{"compound": "clinopyroxene MnGeO3", "method": "r2SCAN+U", "largest site-resolved magnetic moment [μB]": 4.23, "net magnetization [T]": 0.00, "lowest energy among non-FM spin configurations, referenced to FM [meV per magnetic atom]": -14, "expt.": "ordered moment = 4.29 μB (for Mn, 4 K, neutron powder diffraction)"}